First-principles data

NaCl-type CaSe, (1 1 0) surface, d_slab = 4.2 Å
functional: PBEsol
calculated band gap: 2.57 eV
experiment: bulk CaSe (NaCl type, Fm-3m): band gap = 3.85 eV (single crystal, 2 K, indirect, X conduction band to Gamma valence band)

tetragonal NiPtK4H4 (#123)
functional: HSEsol
calculated band gap: 0.63 eV

monoclinic Li5NCl2 (#10)
functional: rev-vdW-DF2
calculated band gap: 2.02 eV

zinc-blende InSb (F-43m), (110) surface, 9.2 Å film
functional: PBE
calculated band gap: 0.73 eV
experiment: bulk InSb (sphalerite, F-43m): band gap = 0.17 eV (300 K, direct)

trigonal SnGeSi (#156), (11-20) surface, 8.3-Å-thick slab passivated with hydrogen
functional: PBE
calculated band gap: 1.14 eV

cubic AlNiCoRu (#216), (1 1 0) surface, d_slab = 8.1 Å
functional: LDA
calculated band gap: 0.00 eV

tetragonal ZrFe2Si2 (#139), (1 0 0) surface, d_slab = 7.6 Å
functional: PBE
remark: doubtful
calculated band gap: 0.00 eV

beta-GaSe (P63/mmc), sheet, 1 layer
functional: r2SCAN
calculated band gap: 2.55 eV
experiment: GaSe (P63/mmc): band gap = 2.3 eV (film, 3 layers, 77 K, scanning tunnelling spectroscopy)

hexagonal InS (#194), free-standing 2D crystal, 2-layer-thick film
functional: HSE06
calculated band gap: 2.30 eV
experiment: bulk InS (Pnnm): band gap = 1.9 eV (single crystal, 300 K, optical measurements)

Pt, (0 0 1) surface, d_slab = 21.8 Å
functional: r2SCAN
calculated band gap: 0.00 eV
experiment: bulk Pt (Fm-3m): band gap = 0 eV (a metal, no gap)

Al2InB3SbAs5 (Cm)
functional: HSE06
calculated band gap: 1.01 eV

monoclinic CsH2PO4 (#11)
functional: HSE06@PBE
calculated band gap: 6.83 eV

tetragonal AlIn2As3 (#119), (1 0 0) surface, d_slab = 4.3 Å
functional: HSE06@PBE
calculated band gap: 2.19 eV

FeSi (P63/mmc), (10-10) surface, 7.2 Å film
functional: PBEsol
calculated band gap: 0.00 eV
experiment: bulk FeSi (B20 (ε), P213): band gap = 0.05 eV

hexagonal BN (#187)
functional: LDA
calculated band gap: 4.20 eV
experiment: optical gap = 6.04 eV (deep-UV cryogenic micro-photoluminescence of the exciton)

alarsite (AlAsO4)
functional: r2SCAN
calculated band gap: 4.53 eV

cubic In4CdMgO8 (#216)
functional: HSE06@PBE
calculated band gap: 2.93 eV

trigonal Al2InP2As (#156), (11-20) surface, d_slab = 10.0 Å
functional: PBE0@PBE
calculated band gap: 2.28 eV

cubic Ag4SO (#215)
functional: TPSS
calculated band gap: 0.89 eV

A-type Sc2O3, (0001) surface, d_slab = 5.5 Å
functional: HSE06
calculated band gap: 5.66 eV
experiment: bulk Sc2O3 (cubic, Ia-3): band gap = 6.0 eV

rocksalt LiCl, (0 0 1) surface, d_slab = 12.7 Å
functional: revTPSS
calculated band gap: 6.23 eV
experiment: bulk LiCl (Fm-3m): optical gap = 8.6 eV (lowest absorption peak)

orthorhombic Al7Pt (#69)
functional: PBEsol
calculated band gap: 0.00 eV

monoclinic ordered Hf0.5Zr0.5Cl4 (#3)
functional: PBE0@PBE
calculated band gap: 5.98 eV

tetragonal WVGe2Si2 (#123), (1 1 0) surface, d_slab = 4.6 Å
functional: r2SCAN
calculated band gap: 0.00 eV